{"compound": "CdHg2S2Se", "space_group": "R3m", "system": "biaxially strained by -2.25% in the (0001) plane", "method": "HSE", "volume [Å³/atom]": 26.3}
{"compound": "In3NAs2", "space_group": "P3m1", "system": "external pressure of 1 GPa", "method": "r²SCAN", "volume [Å³/atom]": 23.6}
{"compound": "V-Nb compound V9Nb2", "space_group": "C2/m", "system": "external pressure of 3 GPa", "method": "r²SCAN", "volume [Å³/atom]": 14.0}
{"compound": "Na2AgAuTe2", "space_group": "P-6m2", "method": "r²SCAN", "volume [Å³/atom]": 26.6}
{"compound": "Ti-Mo-Ni compound Ti2MoNi", "space_group": "Fm-3m", "method": "PET-OMat-S (machine-learned potential)", "volume [Å³/atom]": 14.5}
{"compound": "hafnium aluminum carbide Hf6Al2C", "space_group": "Fm-3m", "method": "SevenNet-0 (machine-learned potential)", "volume [Å³/atom]": 18.8}
{"compound": "titanium carbide (TiC)", "space_group": "P-6m2", "method": "PET-OMat-S (machine-learned potential)", "volume [Å³/atom]": 10.8, "measured": "TiC (Fm-3m): volume 10.13 Å³/atom (diffraction)"}
{"compound": "Ir-Zn-Al compound Ir2ZnAl", "space_group": "P4/mmm", "method": "MACE-MPA-0 (machine-learned potential)", "volume [Å³/atom]": 13.8}
{"compound": "Sn2TiS2Se4", "space_group": "P3m1", "method": "r2SCAN+D3(BJ)", "volume [Å³/atom]": 23.8}
{"compound": "Pd-Cu-Au compound Pd6CuAu", "space_group": "P2/m", "method": "r²SCAN", "volume [Å³/atom]": 14.9}
{"compound": "lead zirconium oxide Pb2Zr3O8", "space_group": "C2/m", "system": "biaxially strained by +1% in the (010) plane", "method": "GGA-PBEsol", "volume [Å³/atom]": 15.8}
{"compound": "titanium disulfide (TiS2)", "space_group": "P6_3/mmc", "method": "DFT-LDA", "volume [Å³/atom]": 17.8, "measured": "TiS2 (C2/m): volume 39.12 Å³/atom (diffraction)"}